Experiment gives unstrained TiO2 (brookite, Pbca) a band gap of 3.2 eV (approximate). With DFT (r2SCAN), we obtain for brookite TiO2 (under +2.25% shear between [100] and [001]) a calculated band gap E_g of 2.74 eV. With TASK, we obtain for Al3N2P [Imm2, orthorhombic] (under biaxial strain of +1.6% in the (001) plane, other dimensions fixed) a calculated band gap E_g of 0.63 eV. In the lab, GaAl2N3 (alloy, P63mc) shows a band gap of 4.87 eV (film, optical transmittance and reflectance). With r²SCAN-L, we obtain for GaAl2N3 [P6_3mc, hexagonal] a calculated band gap E_g of 3.40 eV. With HSE12s, we obtain for Ag2HgSnS2Se2 [Fmm2, orthorhombic] a calculated band gap E_g of 0.75 eV. With rVV10, we obtain for Bi2S2BrCl [Pmm2, orthorhombic] a calculated band gap E_g of 1.35 eV. With DFT-PBEsol, we obtain for Rb3AuBr2 [Immm, orthorhombic] a calculated band gap E_g of 3.30 eV. With DFT (LDA), we obtain for In2Al2NP3 [Amm2] (on the lattice of In2Al2NAs3) a calculated band gap E_g of 0.00 eV. Calculations on TiTeHI [R3m, rhombohedral] with HSE06+D3 yield a calculated band gap E_g of 1.53 eV. With hybrid DFT (HSE06), we obtain for Cd2MgSe2Te [P3m1, trigonal] a calculated band gap E_g of 1.64 eV. Measurements on FeP4 (monoclinic, P21/c) find a band gap of 0.32 eV (300 K, thermal gap, twice the resistivity activation energy, resistivity vs temperature). With hybrid DFT (HSE06), we obtain for FeP4 [C2221] a calculated band gap E_g of 1.87 eV. With hybrid DFT (HSE06), we obtain for Al3PSb2 [P3m1, trigonal] a calculated band gap E_g of 0.99 eV. Calculations on KLaSn2O6 [Imm2, orthorhombic] with RS-DDH yield a calculated band gap E_g of 3.80 eV. Calculations on GeTi2SiSb2 [P-4m2, tetragonal] with r²SCAN+D3(BJ) yield a calculated band gap E_g of 0.00 eV. Calculations on Li2AlIrO4 [P2/m, monoclinic] (+1% equibiaxial strain in (100)) with hybrid DFT (HSE06) yield a calculated band gap E_g of 3.37 eV. With DD-r²SCANH, we obtain for Sr2Ca2Mg2P2BiSb [Cm] a calculated band gap E_g of 1.65 eV. Experiment gives AlN (phase not stated) at ambient pressure a band gap of 6.2 eV (298 K, second group's measurement, ±0.1 eV, optical absorption). With OFR2, we obtain for AlN [P4_2/mnm, tetragonal] (external pressure of 3 GPa) a calculated band gap E_g of 3.98 eV. Calculations on Tl3VO4 [Imm2, orthorhombic] (+0.75% uniaxial deformation along [100]) with MN12-SX yield a calculated band gap E_g of 3.39 eV. With HISS, we obtain for LaHgS2 [Pmma, orthorhombic] a calculated band gap E_g of 0.00 eV. With hybrid DFT (HSE06), we obtain for ordered AlAs0.6Sb0.4 [Imm2, orthorhombic] (+1% equibiaxial strain in (001)) a calculated band gap E_g of 1.40 eV. Calculations on NbTe2Br2 [P-1, triclinic] (+1.5% equibiaxial strain in (001)) with HSE06+D3(BJ) yield a calculated band gap E_g of 1.14 eV. With N12-SX, we obtain for In3GaP3As [Pm] (at 6 GPa) a calculated band gap E_g of 1.86 eV. With HSE06+D3(BJ), we obtain for HfSnS4 [P3m1, trigonal] a calculated band gap E_g of 2.03 eV. With HISS+SOC, we obtain for ZnCuSi [F-43m, cubic] a calculated band gap E_g of 0.00 eV. As measured, Cd0.5Ca0.5O (alloy, Fm-3m) has an optical gap of 2.83 eV. With HSEsol, we obtain for CaCdO2 [R-3m, rhombohedral] a calculated band gap E_g of 3.24 eV.